Computed values

Task: estimate the r2SCAN+rVV10 result for B6O10Sr (P1, triclinic).
Answer: volume 10.6 Å³ per atom

Task: estimate the r²SCAN result for Sb3ZnZr5 (P6_3/mcm, hexagonal).
Answer: volume 21.0 Å³ per atom

Q: What does r²SCAN give for Li2HgZrF8 (I-4)?
A: The volume is 11.7 Å³ per atom.

Q: What does r²SCAN give for CuP3Si4 (Pmm2, orthorhombic)?
A: The volume is 18.4 Å³ per atom.

Q: What does r²SCAN give for Ba3CdIn2 (P-3m1)?
A: The volume is 38.5 Å³ per atom.

Q: What does r²SCAN give for CuInSnS4 (Imma)?
A: The volume is 20.8 Å³ per atom.

Q: What does r²SCAN give for KPt7(CN)15 (C2)?
A: The volume is 18.3 Å³ per atom.

Q: What does r2SCAN+rVV10 give for CsHS (P4/nmm)?
A: The volume is 25.7 Å³ per atom.

Task: estimate the r2SCAN+rVV10 result for LuAg3Sc2S6 (P-31m).
Answer: volume 19.4 Å³ per atom

Q: What does r2SCAN+rVV10 give for BrClCsH (Pmmn, orthorhombic)?
A: The volume is 35.3 Å³ per atom.

Q: What does PBEsol give for CuLi3Ru2Si2 (P-4m2, tetragonal)?
A: The volume is 12.2 Å³ per atom.

Q: What does r2SCAN+rVV10 give for Bi2Li2Tl (I4mm, tetragonal)?
A: The volume is 25.1 Å³ per atom.

Task: estimate the r2SCAN+rVV10 result for H3LiNa2S3 (Cm, monoclinic).
Answer: volume 16.5 Å³ per atom

In experiments on AuKO2 (Pmmm), the volume is 15.75 Å³/atom (diffraction).
Task: estimate the r²SCAN result for AuKO2 (Pmmm, orthorhombic).
Answer: volume 16.0 Å³ per atom

Task: estimate the r2SCAN+rVV10 result for Y2O2(O2) (P21/c).
Answer: volume 12.8 Å³ per atom

When LaBr3 (P63/m) is measured, the volume is 30.98 Å³/atom (diffraction).
Task: estimate the r2SCAN+rVV10 result for hexagonal LaBr3 (P63/m).
Answer: volume 30.9 Å³ per atom

Q: What does HSE06+D3 give for Br2CdH6N2 (Cmm2, orthorhombic)?
A: The volume is 13.2 Å³ per atom.

Task: estimate the r²SCAN result for LuFe2B6 (Immm).
Answer: volume 8.7 Å³ per atom

Task: estimate the PBEsol result for Al5LaNiPd (Imm2, orthorhombic).
Answer: volume 17.6 Å³ per atom

Q: What does r²SCAN give for Mo3P5Si (P31m, trigonal)?
A: The volume is 16.2 Å³ per atom.

Task: estimate the r²SCAN result for NaSnAs (P63mc).
Answer: volume 27.4 Å³ per atom

Q: What does r²SCAN give for Zr2CSb (P63/mmc)?
A: The volume is 18.0 Å³ per atom.

Q: What does r2SCAN+rVV10 give for Ga4Se3S (R3m)?
A: The volume is 23.8 Å³ per atom.

Q: What does r²SCAN give for BeNNa (Cmce, orthorhombic)?
A: The volume is 10.8 Å³ per atom.

Task: estimate the r2SCAN+rVV10 result for BrCdNO3 (Cc, monoclinic).
Answer: volume 17.7 Å³ per atom

Q: What does r2SCAN+D4 give for AgCuI2 (I-42d)?
A: The volume is 30.6 Å³ per atom.

Q: What does HSE06 give for F6Pb2Ra (Immm, orthorhombic) (spin-unpolarized)?
A: The volume is 18.9 Å³ per atom.

When MgTe (P63mc) is measured, the volume is 33.00 Å³/atom (diffraction).
Task: estimate the r²SCAN result for MgTe (F-43m, cubic).
Answer: volume 33.8 Å³ per atom

Task: estimate the PBEsol result for Ag2BaTl (Pmma, orthorhombic).
Answer: volume 26.5 Å³ per atom

Q: What does r2SCAN+rVV10 give for BrTe4Tl2 (Cmmm, orthorhombic)?
A: The volume is 33.9 Å³ per atom.

Task: estimate the r2SCAN+rVV10 result for BaGaHSn (P3m1, trigonal).
Answer: volume 23.8 Å³ per atom

Task: estimate the r2SCAN+rVV10 result for ILa2Ru (P6_3/mmc, hexagonal).
Answer: volume 30.9 Å³ per atom